DFT results

MACE-MPA-0 (machine-learned potential) run on low-temperature 2H-barium manganite, +1% strain applied along the [0001] axis finished: mean atomic volume = 14.7 Å³/atom; vs expt.: unstrained BaMnO3 (P63cm): volume = 13.46 Å³/atom (diffraction)
CHGNet 0.3.0 (machine-learned potential) run on periclase (magnesium oxide) finished: mean atomic volume = 9.6 Å³/atom; vs expt.: volume = 9.34 Å³/atom (diffraction)
MACE-MPA-0 (machine-learned potential) run on hexagonal Ti3Pt3GeSi2 (P-6, no. 174) finished: mean atomic volume = 15.2 Å³/atom
SevenNet-0 (machine-learned potential) run on monoclinic RuCoNi (Cm, no. 8) finished: mean atomic volume = 12.0 Å³/atom
GFN1-xTB (tight binding) run on orthorhombic In4PAs3 (Amm2, no. 38) finished: mean atomic volume = 27.7 Å³/atom
optB88-vdW run on Mg4STe3 (P-4m2), -0.75% biaxial strain in the (001) plane finished: mean atomic volume = 31.0 Å³/atom
PET-OMAD-S (machine-learned potential) run on TiTa (R-3m) finished: mean atomic volume = 17.4 Å³/atom
LDA run on tetragonal Ge4Se3Te (P4mm, no. 99) finished: mean atomic volume = 22.6 Å³/atom
EAM (force field) run on cubic TiNiAl2 (Fm-3m, no. 225), at p = 4.5 GPa finished: mean atomic volume = 14.9 Å³/atom
MACE-MPA-0 (machine-learned potential) run on cubic sodium selenoantimonate, under biaxial strain of -1% in the (001) plane finished: mean atomic volume = 27.0 Å³/atom; vs expt.: unstrained Na3SbSe4 (I-43m): volume = 26.38 Å³/atom (diffraction)
PBE+D3(BJ) run on trigonal In8Te3Se3S2 (P3m1, no. 156), -2.4% strain applied along the [1-100] axis finished: mean atomic volume = 30.5 Å³/atom
LDA run on hexagonal ScNbSe4 (P-6m2, no. 187) finished: mean atomic volume = 21.5 Å³/atom
PET-OMat-S (machine-learned potential) run on cubic dicalcium plumbide (Ca2Pb) (Fm-3m, no. 225) finished: mean atomic volume = 37.1 Å³/atom
PET-OMAD-S+D3(BJ) (machine-learned potential) run on tetragonal InGa4As2Sb3 (I-4m2, no. 119), under biaxial strain of +2.4% in the (001) plane finished: mean atomic volume = 26.8 Å³/atom
EAM (force field) run on fcc platinum, at p = 5 GPa finished: mean atomic volume = 14.8 Å³/atom; vs expt.: Pt (Fm-3m) at ambient pressure: volume = 15.08 Å³/atom (diffraction)
rigid-ion Morse (force field) run on orthorhombic MgZn2O3 (Imm2, no. 44), under biaxial strain of -0.8% in the (001) plane finished: mean atomic volume = 11.8 Å³/atom
PET-MAD-S 1.6 (machine-learned potential) run on NiSn2Sb2 (P-3m1), at 2 GPa finished: mean atomic volume = 23.2 Å³/atom
PW91 run on AuSbS2 (P3m1) finished: mean atomic volume = 26.8 Å³/atom
PET-OMat-S (machine-learned potential) run on trigonal EuMn2Sb2 (P3m1, no. 156), at p = 6 GPa finished: mean atomic volume = 21.7 Å³/atom; vs expt.: EuMn2Sb2 (P-3m1) at ambient pressure: volume = 27.71 Å³/atom (diffraction)
rev-vdW-DF2 run on tetragonal CdTeMoO6 (P-42_1m, no. 113), under biaxial strain of -1.5% in the (001) plane finished: mean atomic volume = 13.9 Å³/atom; vs expt.: unstrained CdTeMoO6 (P-421m): volume = 14.07 Å³/atom (293 K, diffraction)
PBE+SOC run on hexagonal indium nitride (InN) (P6_3/mmc, no. 194) finished: mean atomic volume = 13.8 Å³/atom; vs expt.: InN (P63mc): volume = 15.39 Å³/atom (diffraction)
MACE-MPA-0 (machine-learned potential) run on tetragonal TiTa3Co8 (P-4m2, no. 115) finished: mean atomic volume = 12.7 Å³/atom
PBEsol run on tetragonal scandium niobate (ScNbO4) (P-4m2, no. 115) finished: mean atomic volume = 10.4 Å³/atom
PBE run on MoOS (F-43m) finished: mean atomic volume = 14.1 Å³/atom
PBE run on GaAlP2 (P-4m2), +0.75% uniaxial strain along [100] finished: mean atomic volume = 21.0 Å³/atom
PET-OMAD-S+D3(BJ) (machine-learned potential) run on orthorhombic carbon dioxide (CO2) (Ima2, no. 46) finished: mean atomic volume = 9.2 Å³/atom; vs expt.: CO2 (Pa-3): volume = 14.82 Å³/atom (150 K, diffraction)
SevenNet-l3i5 (machine-learned potential) run on rhombohedral LiSr3SbO6 (R-3c, no. 167) finished: mean atomic volume = 14.6 Å³/atom
PET-MAD-S 1.6 (machine-learned potential) run on cubic LaTiO3 (Pm-3m), -2.4% biaxial strain in the (001) plane finished: mean atomic volume = 11.7 Å³/atom; vs expt.: unstrained LaTiO3 (Pm-3m): volume = 12.05 Å³/atom (diffraction)
PBEsol run on fcc yttrium trihydride, under biaxial strain of -1.2% in the (001) plane finished: mean atomic volume = 8.3 Å³/atom; vs expt.: unstrained YH3 (P-3c1): volume = 9.57 Å³/atom (diffraction)
PET-OMat-S (machine-learned potential) run on CoNiCu (I4mm), +2% biaxial strain in the (100) plane finished: mean atomic volume = 11.4 Å³/atom
GFN1-xTB (tight binding) run on trigonal SiGe (P3m1, no. 156) finished: mean atomic volume = 23.2 Å³/atom
PBEsol run on orthorhombic PtNiSi2 (Pmn2_1, no. 31), under biaxial strain of +4.5% in the (010) plane finished: mean atomic volume = 14.1 Å³/atom